Calculated properties

Crystal	Symmetry	System	Method	Result	measured
HfSSe	#156	under uniaxial strain of +1.5% in the [1-100] direction, other dimensions fixed	rev-vdW-DF2	energy relative to the unstrained structure 2.221 meV per atom; σ_uniaxial (tensile > 0) 2.025 GPa	-
MgZnO2	Cm	+1.2% uniaxial strain along [010]	DFT (PBEsol)	V/N 12 Å3/atom	-
C14 ZrMn2	#194	-	RPBE	magnetic moment 0.5 μ_B/atom	-
LuNbO4	Cmmm	-	DFT (r2SCAN)	CBM effective mass 0.89 m0	-
germanium(II) fluoride	#62	(001) plane strained biaxially by +1.5%, remaining dimensions unchanged	PBE+D3(BJ)	energy relative to the unstrained structure 0.324 meV per atom; mean in-plane stress σ∥ (positive = tensile) 0.606 GPa	-
Pb2FeNbO6	#123	-	DFT (PBE)	magnetic moment 0.4 μ_B/atom	-
CrNbF6	#139	ε_biax = +3% in the (001) plane	DFT (r2SCAN)	V/N 18 Å3/atom	unstrained CrNbF6 (I4/mmm): volume = 16.22 Å³/atom (293 K, diffraction)
NaBaZrBiO6	#216	-	LDA (VWN)	theoretical minimum direct energy gap 1.608 eV	-